Within PBEsol, Zn2WTi3 (space group P4/mmm, no. 123) is found to have a near-Fermi-level density of states (DOS, window half-width ≈ 0.2 eV) of 0.793 states/eV per atom, a shear modulus (VRH average) of 60.66 GPa, an isotropic Young's modulus in the Voigt–Reuss–Hill (VRH) scheme of 159.2 GPa, a C11 of 205.1 GPa, a C12 of 132.1 GPa and a C13 of 110.4 GPa.
Within PBEsol, In3ScS6 (space group R3, no. 146) (remark: without LO-TO splitting) is found to have a maximum zone-center phonon frequency (no LO-TO splitting) of 333 cm⁻¹.
Within r2SCAN, ordered Ge0.25Si0.75 (space group P-6m2, no. 187) is found to have a theoretical energy gap of 0.55 eV.
Within PBEsol, RhNaRb2F6 (space group Fm-3m, no. 225) (on the lattice of K2NaRhF6) is found to have an average nearest-neighbor distance of 2.191 angstrom and an average of the 12 shortest interatomic distances from the Rb site of 2.953 angstrom.
MgZnPb2As4 (space group I-4) was studied in PBEsol, where its shear modulus (VRH average) equals 20.77 GPa, its isotropic Young's modulus in the Voigt–Reuss–Hill (VRH) scheme equals 54.71 GPa, its C11 equals 65.29 GPa, its C12 equals 41.53 GPa, its C13 equals 40.84 GPa and its C33 equals 71.76 GPa.
Sn2ZnTi6 (space group P-62m, no. 189) was studied in HSE06, where its theoretical energy gap equals 0.00 eV.
Within r2SCAN, ordered ZnSe0.4Te0.6 (space group R3m, no. 160) (remark: without LO-TO splitting) is found to have a maximum zone-center phonon frequency (no LO-TO splitting) of 224 cm⁻¹.
1T-MnSe2 (space group P-3m1, no. 164) was studied in r2SCAN+rVV10, where its length of lattice vector a equals 3.574 angstrom, its lattice parameter c equals 5.661 angstrom, its ρ_calc equals 5.645 g cm⁻³, its average nearest-neighbor distance equals 2.485 angstrom and its avg. distance from Mn to its 6 NNs equals 2.485 angstrom.
Within MACE-MPA-0+D3(BJ) (machine-learned potential), chalcopyrite AgAlS2 (space group I-42d) is found to have a volume of 20.9 Å^3/atom. Experiment gives AgAlS2 (I-42d) a volume of 20.80 Å³/atom (diffraction).
In2Sn2Te5 (space group P-3m1, no. 164) was studied in LDA+SOC, where its theoretical energy gap equals 0.00 eV.
Within r2SCAN, TiLi2K2Se4 (space group C2/m, no. 12) is found to have a ΔH_f of -1.39 eV/atom.
Within PBEsol0, BeSe (space group P4_2/mnm, no. 136) (+2% uniaxial strain along [001]) is found to have a volume of 17.7 Å^3/atom.
Al5NiLa3 (space group P-62m, no. 189) was studied in r2SCAN, where its near-Fermi-level density of states (DOS, window half-width ≈ 0.2 eV) equals 0.603 states/eV per atom.
Nb3HfTa4C4 (space group P1, no. 1) was studied in SevenNet-l3i5 (machine-learned potential), where its bulk modulus K equals 224 GPa.
Ba2Li2CoO2Se2 (space group I4/mmm) was studied in HSE06, where its net spin moment equals 0.30 μB/atom.
ordered Cd0.4Mg0.6S0.2Te0.8 (space group R3m, no. 160) was studied in PBEsol (remark: without LO-TO splitting), where its maximum zone-center phonon frequency (no LO-TO splitting) equals 284 cm⁻¹.
Pt9CoMn2 (space group P-3m1, no. 164) was studied in PET-OMat-S (machine-learned potential) (remark: not the ground state; without LO-TO splitting), where its maximum zone-center phonon frequency (no LO-TO splitting) equals 200 cm⁻¹.
MgTe (space group R-3m) was studied in r2SCAN+D3(BJ), where its volume equals 32.8 Å^3/atom. Experimentally, MgTe (P63mc) has a volume of 32.42 Å³/atom (diffraction).
t-ZrO2 (-2% biaxial strain in the (100) plane) was studied in PBEsol, where its volume equals 10.8 Å^3/atom. In the lab, unstrained ZrO2 (P42/nmc) shows a volume of 11.16 Å³/atom (diffraction).
Sc6AsP2S3 (space group C2/m) was studied in r2SCAN-L, where its near-Fermi-level density of states (DOS, window half-width ≈ 0.4 eV) equals 0.405 states/eV per atom and its mixing energy relative to Sc2AsS and Sc2PS in the R-3m structure equals 1.697 meV atom⁻¹.
Sn2Bi2O7 (space group C2/m, no. 12) was studied in PBEsol, where its volume equals 17.3 Å^3/atom.
Within r2SCAN, Cs4GaI5 (space group I4) is found to have a volume of 54.9 Å^3/atom.
Within r2SCAN, Ti2SiGe3 (space group Amm2) (on the lattice of Mo2SiGe3) is found to have a λ of 0.752 and a mean free path l_e of conduction electrons at room temperature of 3.421 nm.
ordered Mg0.5Cd0.5HOCl (space group P3m1, no. 156) was studied in r2SCAN, where its volume equals 14.1 Å^3/atom.
Within OFR2, NiPt2Fe (space group P4/mmm, no. 123) (-2.25% uniaxial strain along [001], other dimensions held) is found to have a near-Fermi-level density of states (DOS, window half-width ≈ 0.2 eV) of 0.776 states/eV per atom, a ⟨v_F⟩ of 3.659 10⁵ m/s, a spin polarization around the Fermi energy of -54.58 %, a largest single-site spin moment (m_max) of 3.167 μB, a strain energy E_s of 7.041 meV atom⁻¹ and a σ (uniaxial, tension positive) of -7.406 GPa.
ordered ZnS0.5Te0.5 (space group P-4m2, no. 115) (-1.6% uniaxial strain along [001]) was studied in DD-PBE0, where its theoretical energy gap equals 1.81 eV. In experiments on unstrained ZnS0.5Te0.5 (alloy), the band gap is 2.36 eV.
Within HSE12+SOC, Mo5Lu (space group P4/mmm, no. 123) is found to have a volume of 16.8 Å^3/atom.
Hg5CdS4Te2 (space group P3m1, no. 156) (+3% uniaxial strain along [11-20]) was studied in PBEsol, where its strain energy E_s equals 3.226 meV atom⁻¹ and its σ (uniaxial, tension positive) equals 1.208 GPa.
Mo4WNb (space group Cmmm, no. 65) was studied in PBEsol, where its bulk modulus K equals 272 GPa.
Within HSE06, Ti6IrSb (space group Pm-3) is found to have a volume of 16.5 Å^3/atom.
AuRb2Br (space group R-3m, no. 166) was studied in PBEsol, where its ΔH_f equals -0.95 eV/atom.
In4Te2SeS (space group R3m) was studied in r2SCAN+D3(BJ) (remark: without LO-TO splitting), where its maximum zone-center phonon frequency (no LO-TO splitting) equals 236 cm⁻¹.